According to DFT-PBE, MgK2O2 [Immm] has a θD from the mean sound velocity of 315.4 K. According to DFT-PBEsol, CsGeFI2 [P4/mmm] has a θD from the mean sound velocity of 184.6 K. At the DFT (r2SCAN) level, CoSn [Pm-3m] shows a θD from the mean sound velocity of 175.6 K. According to PW91, GeSnO4 [Cmmm] has a θD from the mean sound velocity of 592.8 K. According to DFT-PBEsol, Zn2CdMg2O5 [Imm2] has a θD from the mean sound velocity of 382.5 K. According to DFT-PBEsol, Zr2N2O [I4/mmm] has a θD from the mean sound velocity of 389.1 K. According to rigid-ion Morse (force field), 9R-BaGeO3 [R-3m] has a θD from the mean sound velocity of 458.2 K. In experiments on Co (Fm-3m), the Debye temperature is 410 K (cubic). At the DFT-PBEsol level, β-Co shows a θD from the mean sound velocity of 533.1 K. According to MACE-MPA-0 (machine-learned potential), Ga3InP4 [Cm] has a θD from the mean sound velocity of 359.1 K. According to DFT (r2SCAN), GeSi5 [P3m1] has a θD from the mean sound velocity of 582.8 K. According to DFT-PBEsol, VInCd2O6 [C2/m] has a θD from the mean sound velocity of 449.6 K. At the DFT-PBEsol level, InScN2 [C2/m] shows a θD from the mean sound velocity of 606.9 K. According to PBE+D3, LiAuO [I4/mmm] has a θD from the mean sound velocity of 230.2 K. In experiments on VB2 (P6/mmm), the Debye temperature is 810 K (calorimetric, low temperature, acoustic modes only convention, low-temperature heat capacity). According to r2SCAN+rVV10, AlB2-type VB2 [P6/mmm] has a θD from the mean sound velocity of 1171 K. According to DFT (r2SCAN), D022 Al3Hf has a θD from the mean sound velocity of 490.4 K. According to PET-MAD-S 1.6 (machine-learned potential), Mo2HfN3 [Cm] has a θD from the mean sound velocity of 565.6 K. According to MACE-MPA-0 (machine-learned potential), AlGaInAs3 [Cm] has a θD from the mean sound velocity of 267.7 K. At the RPBE level, NbVC2 [P4/mmm] shows a θD from the mean sound velocity of 820.6 K. At the MACE-MPA-0 (machine-learned potential) level, Al2Ga2P3Sb [Pm] shows a θD from the mean sound velocity of 374.8 K. According to DFT-PBEsol, AlScO3 [R3c] has a θD from the mean sound velocity of 779.7 K. According to PET-OMAD-S (machine-learned potential), CsCl-type AlNi has a θD from the mean sound velocity of 467.8 K. Experimentally, GaN (P63mc) has a Debye temperature of 636 K (wurtzite, 0 K, from elastic constants, derived from measured elastic constants). According to DFT-PBE, wurtzite GaN [P63mc] has a θD from the mean sound velocity of 608.5 K. According to DFT (r2SCAN), B2 FeV (remark: doubtful) has a θD from the mean sound velocity of 518.4 K. According to SevenNet-l3i5 (machine-learned potential), InAl3Sb2As2 [Pmm2] has a θD from the mean sound velocity of 237.5 K. At the DFT-PBE level, Pb2F2ClBr [P4mm] shows a θD from the mean sound velocity of 167.5 K. At the DFT-PBEsol level, GaSc2N3 [I4/mmm] shows a θD from the mean sound velocity of 785.4 K. According to DFT-PBE, TiNbB2 [P4/mmm] (on the lattice of TiNbC2) has a θD from the mean sound velocity of 747.8 K. At the MACE-MPA-0+D3(BJ) (machine-learned potential) level, Al4P3As [Amm2] shows a θD from the mean sound velocity of 469.5 K. In the lab, AlN (P63mc) shows a Debye temperature of 962 K (wurtzite, for T < 300 K). At the DFT (LDA) level, wurtzite AlN shows a θD from the mean sound velocity of 926.7 K. At the DFT-PBE level, TiSiC2 [P3m1] shows a θD from the mean sound velocity of 706.3 K. According to DFT-PBEsol, Ba2GaTaO6 [Fm-3m] has a θD from the mean sound velocity of 476.7 K. At the PET-OMAD-S (machine-learned potential) level, Ge2Si [C2/m] shows a θD from the mean sound velocity of 371.6 K.